Simulation summary

Compound & Space group & Functional & Result & experimental value \\
\hline
CsCdAlP$_{2}$ & Cccm & r²SCANh & high-frequency dielectric constant ε$_{∞}$ 6.09; lowest zone-center optical phonon frequency 14 cm-1; highest zone-centre vibrational frequency including the LO shift 417 cm-1 & - \\
La2CuSbSe4S & Pnma & r²SCAN & high-frequency dielectric constant ε$_{∞}$ 13.24 & - \\
α-quartz silicon(IV) oxide & - & r²SCAN & high-frequency dielectric constant ε$_{∞}$ 2.38; lowest zone-center optical phonon frequency 130 cm-1; highest zone-centre vibrational frequency including the LO shift 1243 cm-1; average frequency of the IR-active modes 514 cm-1 & electronic permittivity 2.4 (α-quartz) \\
InGa$_{2}$N$_{3}$ & Cc & r²SCANh & high-frequency dielectric constant ε$_{∞}$ 5.89; lowest zone-center optical phonon frequency 109 cm-1; highest zone-centre vibrational frequency including the LO shift 716 cm-1 & InGa2N3 (alloy, P63mc): electronic permittivity 5.48 (film, NIR-UV spectroscopic ellipsometry) \\
InSb2Se4Cl & C2/m & r²SCAN & high-frequency dielectric constant ε$_{∞}$ 10.70 & - \\
InWO$_{4}$ & Cmmm & HSE06, on the structure from r²SCAN+U & high-frequency dielectric constant ε$_{∞}$ 4.77 & - \\
orthorhombic magnesium silicon nitride & Pna2$_{1}$ & r²SCANh & high-frequency dielectric constant ε$_{∞}$ 3.97; lowest zone-center optical phonon frequency 226 cm-1; highest zone-centre vibrational frequency including the LO shift 1051 cm-1 & - \\
Ti2PoO6 & C2 & r²SCANh & high-frequency dielectric constant ε$_{∞}$ 5.72; lowest zone-center optical phonon frequency 104 cm-1; highest zone-centre vibrational frequency including the LO shift 803 cm-1 & - \\
Ba2HfO4 & I4/mmm & r²SCAN & high-frequency dielectric constant ε$_{∞}$ 4.07; lowest zone-center optical phonon frequency 86 cm-1; highest zone-centre vibrational frequency including the LO shift 640 cm-1; average frequency of the IR-active modes 138 cm-1 & - \\
Ga$_{4}$SiTe$_{4}$ & I$\bar{4}$ & HSEsol & high-frequency dielectric constant ε$_{∞}$ 9.89; lowest zone-center optical phonon frequency 69 cm-1; highest zone-centre vibrational frequency including the LO shift 390 cm-1 & - \\
HgAl2Ge2O6 & P-31m & HSE06 & high-frequency dielectric constant ε$_{∞}$ 3.34; lowest zone-center optical phonon frequency 77 cm-1; highest zone-centre vibrational frequency including the LO shift 840 cm-1 & - \\
Rb$_{3}$As$_{9}$P$_{2}$ & Pbcn & r²SCAN & high-frequency dielectric constant ε$_{∞}$ 5.24 & - \\
Ra$_{4}$Ba$_{2}$Hf$_{5}$TiO$_{18}$ & Amm2 & r²SCAN & high-frequency dielectric constant ε$_{∞}$ 4.46; minimum optical vibrational frequency 40 cm-1; highest zone-centre vibrational frequency including the LO shift 731 cm-1 & - \\
Sr18PdTi6Ge2O36 & Fmmm & r²SCAN & high-frequency dielectric constant ε$_{∞}$ 4.56; lowest zone-center optical phonon frequency 58 cm-1; highest zone-centre vibrational frequency including the LO shift 815 cm-1; static birefringence 3.75; wavenumber of the lowest infrared-active vibration 58 cm-1 & - \\
YIrSe3 & Pnma & HSE06+D3 & high-frequency dielectric constant ε$_{∞}$ 12.61; lowest zone-center optical phonon frequency 52 cm-1; highest zone-centre vibrational frequency including the LO shift 274 cm-1 & - \\
Rb$_{2}$Mg$_{3}$Te$_{4}$ & Pm & r²SCAN & high-frequency dielectric constant ε$_{∞}$ 4.52 & - \\
K$_{2}$CdTiSe$_{4}$ & I$\bar{4}$2m & r²SCANh & high-frequency dielectric constant ε$_{∞}$ 5.08; lowest zone-center optical phonon frequency 66 cm-1; highest zone-centre vibrational frequency including the LO shift 350 cm-1 & - \\
SrBrF$_{3}$ & P$\bar{6}$m2 & PBE0 & high-frequency dielectric constant ε$_{∞}$ 2.30; lowest zone-center optical phonon frequency 72 cm-1; highest zone-centre vibrational frequency including the LO shift 520 cm-1 & - \\
Zn$_{3}$Zr$_{2}$TiN$_{6}$ & P31m & r²SCANh & high-frequency dielectric constant ε$_{∞}$ 7.89; lowest zone-center optical phonon frequency 101 cm-1; highest zone-centre vibrational frequency including the LO shift 750 cm-1 & - \\
Rb$_{2}$HfO$_{3}$ & P2$_{1}$ & r²SCAN0 & high-frequency dielectric constant ε$_{∞}$ 2.58; lowest zone-center optical phonon frequency 17 cm-1; highest zone-centre vibrational frequency including the LO shift 818 cm-1 & - \\
Gd$_{5}$Sc$_{3}$O$_{12}$ & I2$_{1}$2$_{1}$2$_{1}$ & HSE06, on the structure from r²SCAN & high-frequency dielectric constant ε$_{∞}$ 3.84 & - \\
Bi$_{2}$O$_{3}$ (bismuth sesquioxide) & Pa$\bar{3}$ & r²SCAN & high-frequency dielectric constant ε$_{∞}$ 5.22; minimum optical vibrational frequency 25 cm-1; highest zone-centre vibrational frequency including the LO shift 658 cm-1; Reststrahlen band width (Re ε < 0) within 30–330 cm⁻¹ 106 cm-1; wavenumber of the lowest infrared-active vibration 44 cm-1 & - \\
ordered Mg$_{0.5}$Zn$_{0.5}$O & Pmc2$_{1}$ & r²SCAN & high-frequency dielectric constant ε$_{∞}$ 3.39; lowest zone-center optical phonon frequency 99 cm-1; highest zone-centre vibrational frequency including the LO shift 671 cm-1; average frequency of the IR-active modes 421 cm-1 & - \\
Fe2TiO5 & Cmc21 & HSE06, on the structure from r²SCAN+U & high-frequency dielectric constant ε$_{∞}$ 5.16 & - \\
wolframite InTaO4 & P2/c & HSE06 & high-frequency dielectric constant ε$_{∞}$ 4.24; lowest zone-center optical phonon frequency 109 cm-1; highest zone-centre vibrational frequency including the LO shift 831 cm-1 & - \\
LiInTe$_{2}$ (lithium indium ditelluride) & Pna2$_{1}$ & r²SCAN & high-frequency dielectric constant ε$_{∞}$ 6.33 & - \\
Ti$_2$GdNaO$_6$ & Cmc2$_1$ & HSE06, on the structure from r²SCAN & high-frequency dielectric constant ε$_{∞}$ 4.76 & - \\
LiCu3Ti2O6 & P63/mcm & r²SCAN+U & high-frequency dielectric constant ε$_{∞}$ 6.27; lowest zone-center optical phonon frequency -23 cm-1; highest zone-centre vibrational frequency including the LO shift 772 cm-1 & - \\
Hf2ZrO6 & C2/m & r²SCAN0 & high-frequency dielectric constant ε$_{∞}$ 3.51; lowest zone-center optical phonon frequency 79 cm-1; highest zone-centre vibrational frequency including the LO shift 989 cm-1 & - \\
α-aluminium trifluoride & R$\bar{3}$c & r²SCAN & high-frequency dielectric constant ε$_{∞}$ 1.93; lowest zone-center optical phonon frequency 120 cm-1; highest zone-centre vibrational frequency including the LO shift 805 cm-1 & - \\
ZnAl$_{3}$SiN$_{5}$ & Cm & r²SCAN & high-frequency dielectric constant ε$_{∞}$ 4.55; lowest zone-center optical phonon frequency 150 cm-1; highest zone-centre vibrational frequency including the LO shift 1016 cm-1; average frequency of the IR-active modes 535 cm-1 & - \\
cubic Sc2O3 & Ia-3 & r²SCAN0 & high-frequency dielectric constant ε$_{∞}$ 3.76; lowest zone-center optical phonon frequency 173 cm-1; highest zone-centre vibrational frequency including the LO shift 748 cm-1 & electronic permittivity 3.96 (square of refractive index) \\